DFT results

According to r2SCAN+rVV10, SrAg6Ga2 (P4/mmm) has a shear modulus of elasticity of 25 GPa and a Young's modulus (Y) of 68 GPa.

According to DFT-r2SCAN, ScAlO3 perovskite (Pnma) has a self-trapped hole level depth of 1.77 eV and a self-trapped hole (STH) binding energy of 0.429 eV.

According to DFT-r2SCAN, B1 Na1 S2 (R$\bar{3}$c) has a volume per atom of 20.4 A^3/atom. Measurements on B1 Na1 S2 (R-3c) find a volume of 20.65 Å³/atom (diffraction).

According to DFT-r2SCAN, a neutral Ga vacancy in GaCrO3 (C2/c) has a net magnetic moment of the vacancy supercell relative to the pristine supercell of 0.16 μ_B.

According to DFT-r2SCAN, Er1 Ni1 Si3 (Cmmm) has a shear modulus of elasticity of 95 GPa and a Young's modulus (Y) of 230 GPa.

According to DFT-r2SCAN, As3 Fe2 Ti4 (Amm2) has a volume per atom of 14.6 A^3/atom.

At the r2SCAN+rVV10 level, Hg1 Mg1 P4 Si2 (I$\bar{4}$) shows an elongation of the equilibrium crystal shape of 1.01, an ECS flatness of 1, a relative area of the most exposed facet family in the Wulff construction of 46 %, an area-averaged γ of the equilibrium crystal shape (ECS) of 0.99 J/m2, a formation energy E$_{f}$ of 5 nm NPs of -0.159 eV atom⁻¹ and a sphericity of the equilibrium crystal shape of 0.95.

At the the study of a defect (r2SCAN, against HSE06's band edges) level, $\mathrm{Ga_{i}}$ in α-PbO2-type MgF$_{2}$ shows a defect formation enthalpy at mid-gap E$_{F}$ under the growth conditions most favourable to the defect of 3.04 eV and a formation energy of the interstitial with the Fermi level at midgap, referenced to the pure element of 3.04 eV.

According to DFT-r2SCAN, the (012) surface of VFe4 (Fmmm) has a WF of 3.98 eV.

At the DFT-r2SCAN level, a Ge1 Ni4 V1(001) slab (C2/m) shows a surface energy of 1.88 J/m2.

According to DFT-r2SCAN, an As1 Cu3(111) slab (Pm$\bar{3}$m) has a surface energy of 0.91 J/m2.

At the DFT-r2SCAN level, aeschynite-type CaNb$_{2}$O$_{6}$ shows a volume per atom of 12.4 A^3/atom. Experimentally, CaNb2O6 (Pbcn) has a volume of 12.41 Å³/atom (diffraction).

According to DFT-r2SCAN, a B19 MoIr(001) slab has a WF of 5.02 eV.

According to r2SCAN+rVV10, Mg4 Se3 Te1 (R3m) has an ECS flatness of 1, an area-averaged γ of the equilibrium crystal shape (ECS) of 0.55 J/m2 and a sphericity of the equilibrium crystal shape of 0.905.

According to DFT-r2SCAN, an Ag1 Ca2 Pd2(011) slab (Immm) has a surface energy of 0.97 J/m2.

At the DFT (LDA) level, a Ga1 Mg3 Rh3(010) slab (Cmmm) shows a surface energy of 1.62 J/m2.

At the DFT-HSE06 level, Bi5 Li3 O24 P6 (P1) shows a volume per atom of 13.7 A^3/atom.

According to DFT-r2SCAN, Ag2InGaTe4 (I-4) has a formation enthalpy of -0.36 eV atom⁻¹.

At the DFT-r2SCAN level, a Cs1 Cu1 Nd1 Te3(130) slab (Cmcm) shows a surface energy of 0.25 J/m2.

According to r2SCANh, wurtzite-derived Zn$_{3}$MoN$_{4}$ has a magnetic moment per atom of 0.00 μ_B/atom.

According to r2SCAN+rVV10, arsenopyrite-type FeSbS has a formation enthalpy of -0.29 eV atom⁻¹.

At the r2SCAN+rVV10 for the defects, against the other code's G0W0 band edges level, Zn2AlO2N (Cmc21) shows a p-type doping limit above the G0W0 VBM of 2.49 eV and a depth of the n-type pinning level below the G₀W₀ quasiparticle CBM of 0.31 eV.

According to DFT-r2SCAN, the (101) surface of CaAu3Sn2 (C2/m) has a WF of 4.37 eV.

At the DFT-r2SCAN level, CaY2Mg5 (Cmmm) shows a mass per unit volume of 2.59 g/cm³, an energy relative to the most stable decomposition products of 53 meV/atom, an E$_{coh}$ of 2.43 eV atom⁻¹ and an electronic DOS g(E$_{F}$) of 0.75 per eV per atom.

According to DFT-r2SCAN, Ba1 Mg2 O3 (Cmc2$_{1}$) (spin-paired calculation) has a mass per unit volume of 4.29 g/cm³ and an E$_{coh}$ of 5.14 eV atom⁻¹.

According to HSE06+D3, Bi1 Ge1 Se3 (P$\bar{3}$1m) has a formation enthalpy of -0.36 eV atom⁻¹.

At the r2SCAN+rVV10 level, CuC$_{2}$O$_{2}$N$_{4}$H (P2$_{1}$2$_{1}$2$_{1}$) shows a formation enthalpy of 0.00 eV atom⁻¹.

According to DFT-PBEsol, Cr7 Nb6 (R$\bar{3}$m) has a B$_{0}$ of 226 GPa.

At the DD-r2SCANH with spin-orbit coupling level, As2 Ge1 (Pbam) shows an energy by which the lowest direct gap exceeds the band gap with the DD-r2SCANH functional of 0.04 eV.

According to DFT-r2SCAN, La3 Ni3 Sn1 (Cmcm) has a B$_{0}$ of 69 GPa.

At the DFT-r2SCAN level, the (001) surface of Cu3In3O8 (P21/c) shows an ionization potential of 5.80 eV.

According to DFT-HSE06, Mo9 O26 (P2/c) has a maximum local magnetic moment of 0.13 μ_B and a saturation magnetization of 0.02 T.